First-principles data

## rhombohedral B5AlN4Sb2 (space group R3, no. 146)
PBEsol results
volume: 10.9 Å³ per atom

## tetragonal FeRh5Ni2 (space group I4/mmm, no. 139)
r²SCAN results
net moment: 0.89 μB per atom

## orthorhombic CrSCl (space group Pmmn, no. 59), (001) in-plane biaxial strain of +0.5%
rev-vdW-DF2 results
calculated band gap: 0.29 eV

## scheelite-type RbReO4, (100) in-plane biaxial strain of +2%
HSE06 results
calculated band gap: 5.82 eV

## SrY4Se5 (space group R-3m), +1.5% shear strain between [0001] and [1-100]
r²SCAN results
calculated band gap: 0.00 eV

## zircon-type ScVO4 (space group I4_1/amd, no. 141)
r²SCAN results
calculated smallest direct gap: 2.992 eV
observed: optical gap 3.49 eV (77 K, lowest band of the luminescence excitation spectrum)

## hexagonal MnNi5 (space group P-62m, no. 189)
HSE06 results
density of states within about 0.2 eV of the Fermi level: 0.366 states/eV per atom
spin polarisation near the Fermi level: -35.22 %
largest spin moment on one atom: 4.036 μB

## tetragonal Sr2Cu2HgO2Se2 (space group I4/mmm, no. 139)
LDA results
lowest optical phonon at the zone centre (negative if imaginary): -40.40 cm⁻¹

## monoclinic PdSBr (space group C2/m, no. 12)
LDA results
remark: doubtful: it includes the strain energy of another functional's geometry
energy of formation: -0.49 eV per atom

## orthorhombic Ti7CoCu8 (space group Pmm2, no. 25), +3% axial strain in the [001] direction
PBEsol results
density of states within about 0.4 eV of the Fermi level: 0.666 states/eV per atom
energy relative to the unstrained cell: 3.215 meV/atom
uniaxial stress, positive in tension: 2.630 GPa

## cubic U3ReO12 (space group Im-3m, no. 229), (110) in-plane biaxial strain of +2.25%
LDA+U results
largest spin moment on one atom: 0.803 μB

## monoclinic Lu6Se5 (space group C2/m, no. 12), +1.6% biaxial strain in (001), no Poisson relaxation
HSE06 results
calculated band gap: 0.00 eV